antifluorite dirubidium selenide [Fm3̄m] was studied in GW (G0W0@PBE), where its computed bandgap energy equals 3.43 eV. TaNbC₂ [P6̄m2] was studied in GGA-PBE, where its cell parameter a equals 3.712 Å, its unit-cell edge length c equals 4.425 Å, its crystallographic density Dx equals 9.367 g/cm^3, its average distance from each atom to its closest neighbor equals 2.143 Å, its shortest C–neighbor distance in the first coordination shell equals 2.143 Å and its maximum distance from C to its first-shell neighbors equals 2.213 Å. PbSbAsO₆ [P312] (+2.4% biaxial strain in the (0001) plane, other dimensions held) was studied in GGA-PBEsol, where its computed direct band gap equals 2.063 eV. Within GGA-PBEsol, Pb₂TiRuO₆ [I4/m] (+1.6% uniaxial strain along [001]) is found to have a magnetic moment per atom of 0.20 μ_B/atom. Within GGA-PBE, MnFe₆Ga₆ [Immm] is found to have a cell parameter a of 4.967 Å, a b of 8.403 Å and a unit-cell edge length c of 8.590 Å. TaNbFe₄In₂ [R3̄m] (+2.4% biaxial strain in the (0001) plane) was studied in revPBE, where its cell volume per atom equals 15.2 A^3/atom. Within GGA-PBE, K2Se3 [Cmc21] is found to have a cell volume per atom of 31.6 A^3/atom. When it is measured, the volume is 30.89 Å³/atom (diffraction). A sheet of Mo4SSeTe6 (+1.5% biaxial strain in its plane) was studied in GGA-PBEsol (remark: doubtful), where its vacuum work function equals 4.82 eV.